{"formula": "Pd3PtGe2Ga2", "sg": "Pm", "xc": "SevenNet-l3i5 (machine-learned potential)", "formation energy per atom [eV atom⁻¹]": -0.5}
{"formula": "cubic boron arsenide", "measured": "smallest direct gap = 4.12 eV (298 K, ellipsometry)", "xc": "LDA", "calculated smallest valence-to-conduction band gap at the same k-point [eV]": 3.292}
{"formula": "NiCu", "sg": "Pm-3m", "xc": "GGA-PBEsol", "formation energy per atom [eV atom⁻¹]": 0.1}
{"formula": "InGaAl2O6", "sg": "R3", "case": "ε_[0001] = +2%, uniaxial", "xc": "r²SCAN", "cell parameter a [angstrom]": 5.000, "length of lattice vector c [angstrom]": 13.68, "ρ [g/cm³]": 5.625, "average nearest-neighbor distance [angstrom]": 1.920, "min. O–1NN distance [angstrom]": 1.888, "distance from oxygen to the furthest atom in its first coordination sphere [angstrom]": 2.264}
{"formula": "silicon-XII", "measured": "Si (phase not stated): density = 2.33 g/cm³ (77 K)", "xc": "GGA-PBE", "ρ [g/cm³]": 2.562, "average nearest-neighbor distance [angstrom]": 2.367, "cell parameter a [angstrom]": 9.439, "length of lattice vector c [angstrom]": 5.661, "smallest separation between any silicon atom and another atom [angstrom]": 2.363}
{"formula": "Pd2Ni2SiGe3", "sg": "Pm", "xc": "GGA-PBE", "formation energy per atom [eV atom⁻¹]": -0.4}
{"formula": "wurtzite aluminum antimonide", "case": "+2% (10-10) biaxial strain", "measured": "unstrained AlSb (F-43m): volume = 28.86 Å³/atom (diffraction)", "xc": "PET-OMat-S (machine-learned potential)", "average volume per atom [Å³ per atom]": 31}
{"formula": "FeNiB2", "sg": "I-4m2", "case": "-2.4% (001) biaxial strain", "xc": "PET-OMat-S (machine-learned potential)", "average volume per atom [Å³ per atom]": 8}
{"formula": "MoPdGe2", "sg": "P21", "xc": "PET-OMat-S (machine-learned potential)", "arithmetic mean of the Voigt and Reuss shear moduli [GPa]": 52.42, "Hill-averaged Young's modulus [GPa]": 140.2, "ν_H": 0.337, "v_L (polycrystal) [km/s]": 4.821, "aggregate shear-wave velocity V_S [km/s]": 2.389, "θ_D from elastic constants [K]": 318.7}
{"formula": "HfZrGe2O8", "sg": "I-4", "case": "+2.25% (100) biaxial strain", "xc": "HSE06@PBE", "calculated bandgap [eV]": 5.8}
{"formula": "Mo2S2SeTe", "sg": "P3m1", "case": "-3% (0001) biaxial strain", "xc": "LDA", "average volume per atom [Å³ per atom]": 18}
{"formula": "Na2Ni2B2O7", "sg": "Cc", "xc": "PBE+U", "maximum atom-resolved spin moment [μ_B]": 2.060}
{"formula": "β-SnSe", "sg": "Cmcm", "case": "-3% uniaxial strain along [100], other dimensions held", "xc": "rev-vdW-DF2", "average nearest-neighbor distance [angstrom]": 2.753, "min. Se–1NN distance [angstrom]": 2.753, "distance from selenium to the furthest atom in its first coordination sphere [angstrom]": 2.983}
{"formula": "YRh3C", "sg": "Pm-3m", "case": "ε_[111] = +1.5%, uniaxial", "xc": "LDA", "strain energy [meV atom⁻¹]": 2.288, "longitudinal stress in uniaxial tension (+) or compression (−) [GPa]": 3.568}
{"formula": "NbWMo2S8", "sg": "Pmm2", "xc": "GFN1-xTB (tight binding)", "min. optical phonon freq. at Γ (imag. as negative) [cm⁻¹]": 19.08}
{"formula": "TlInZr2O6", "sg": "Amm2", "xc": "GGA-PBEsol", "remark": "doubtful", "reciprocal of the direction-averaged inverse hole effective mass [m_0]": 0.959}